TiPtNi2Si4 in Pm
functional: WC
volume: 13.7 Å³ per atom

YAl5B2N8 in P3m1
functional: r²SCAN
volume: 10.1 Å³ per atom

Ca4N2Se in Cmcm, at 10 GPa
functional: SevenNet-0 (machine-learned potential)
volume: 17.6 Å³ per atom

Al5BP6 in C2/m
functional: TM
volume: 15.3 Å³ per atom

tetragonal double perovskite Cs2AgAuCl6, +2.4% uniaxial strain along [001]
functional: PBEsol
volume: 29.0 Å³ per atom
experimental value: unstrained Cs2AgAuCl6 (I4/mmm): volume 29.98 Å³/atom (diffraction)

MgCuNiIn in F-43m
functional: r²SCAN-L
volume: 15.1 Å³ per atom

scheelite-type CaMoO4 in I41/a
functional: PBEsol
volume: 12.7 Å³ per atom
experimental value: volume 12.99 Å³/atom (298 K, diffraction)

Ca2SiSe4 in Cmmm
functional: SevenNet-l3i5 (machine-learned potential)
volume: 27.5 Å³ per atom

Mn2PdAuSb2 in P-4m2
functional: mBEEF
volume: 20.4 Å³ per atom

Y2C in R-3m
functional: r²SCAN
volume: 23.2 Å³ per atom
experimental value: volume 22.71 Å³/atom (diffraction)

IrPtNi4Al6 in I4mm
functional: optB88-vdW
volume: 12.9 Å³ per atom

Nb2MoTe6 in C2/m, +0.5% biaxial strain in the (100) plane
functional: rev-vdW-DF2
volume: 26.6 Å³ per atom

NaZr2Cl6 in P-31m
functional: SevenNet-0 (machine-learned potential)
volume: 25.3 Å³ per atom

WCo7 in Fm-3m
functional: PET-OMat-S (machine-learned potential)
volume: 11.3 Å³ per atom

W4CuAgGa2 in Pm, +3% biaxial strain in the (001) plane
functional: SevenNet-0 (machine-learned potential)
remark: doubtful: it relaxed to a cell whose proportions differ from the given one's by over 8%
volume: 16.1 Å³ per atom

MoN in P63/mmc
functional: r²SCAN+SOC
volume: 10.0 Å³ per atom
experimental value: MoN (P63mc): volume 10.01 Å³/atom (diffraction)

HfZrIr6B in F-43m
functional: SevenNet-0 (machine-learned potential)
volume: 14.9 Å³ per atom

Ti3RuZn2 in P4/mmm
functional: r²SCAN
volume: 15.0 Å³ per atom

ordered In0.4Ga0.6P in Imm2, +1.6% biaxial strain in the (100) plane
functional: r²SCAN+D4
volume: 22.6 Å³ per atom

Ta3VRh2 in Fmm2
functional: r²SCAN+rVV10
volume: 16.2 Å³ per atom

ZrFeCo4 in F-43m, -1.2% biaxial strain in the (001) plane
functional: PBEsol
volume: 12.1 Å³ per atom

ordered Ba0.5Sr0.5ZrO3 in Fm-3m
functional: PBEsol
volume: 14.4 Å³ per atom

NaFeF3 in Cmcm, +1% uniaxial strain along [010]
functional: PBEsol
volume: 11.5 Å³ per atom
experimental value: unstrained NaFeF3 (Cmcm): volume 11.95 Å³/atom (300 K, diffraction)

C6H10Te6 in C2, at 6 GPa
functional: r²SCAN+D3(BJ)
volume: 12.9 Å³ per atom

CdS in R-3m
functional: PBEsol+D3
remark: doubtful: it relaxed to a cell whose proportions differ from the given one's by over 8%
volume: 22.6 Å³ per atom
experimental value: CdS (F-43m): volume 24.81 Å³/atom (diffraction)

COS in R3m, at 8 GPa
functional: r²SCAN+D3(BJ)
volume: 14.5 Å³ per atom

ZrScZn4 in P63mc
functional: PET-OMAD-S (machine-learned potential)
volume: 16.1 Å³ per atom

HfO in P-62m, -2% uniaxial strain along [11-20]
functional: PBEsol
volume: 12.1 Å³ per atom

A15 Mo3Ga
functional: r²SCAN
volume: 15.1 Å³ per atom
experimental value: volume 15.05 Å³/atom (2 K, diffraction)

Sb2B2N3P in R3m
functional: rev-vdW-DF2
volume: 12.3 Å³ per atom

Ni8As2P in C2/m
functional: HISS
volume: 11.1 Å³ per atom

PbCd4Se5 in Imm2
functional: HSE06
volume: 30.9 Å³ per atom